Simulation summary

1. AuClTe2 (Cmcm): HSE calculated minimum direct energy gap 0.80 eV
2. cotunnite-type tin(II) chloride (Pnma): r2SCAN+rVV10 calculated minimum direct energy gap 3.60 eV [observed: band gap = 3.9 eV (300 K, diffuse reflectance)]
3. SiB2O5 (I-4): HSE calculated minimum direct energy gap 7.74 eV
4. ordered NaBr0.25Cl0.75 (Pm-3m): r2SCAN0 calculated minimum direct energy gap 7.38 eV, calculated density 2.51 g/cm^3, decomposition energy (negative if stable) 10 meV atom⁻¹
5. ferrous fluoride (P-3m1): HSE calculated minimum direct energy gap 3.74 eV
6. I2OV (Imm2): r2SCAN+U+rVV10 calculated minimum direct energy gap 0.34 eV
7. bismuth trioxide (Cm): HSE calculated minimum direct energy gap 3.01 eV [observed: Bi2O3 (β, tetragonal, P-421c): band gap = 2.58 eV]
8. N2O2SnZn3 (Pm): HSE calculated minimum direct energy gap 1.02 eV
9. LiMnRe3O12 (Pm): PBE+U calculated minimum direct energy gap 3.64 eV
10. CrCuO5P (C2/c): r2SCANh calculated minimum direct energy gap 2.43 eV, calculated density 4.39 g/cm^3
11. BeCO3 (P212121): HSE calculated minimum direct energy gap 8.06 eV
12. Cu2O3Ti (P2_1/m): HSE calculated minimum direct energy gap 2.53 eV, calculated density 4.79 g/cm^3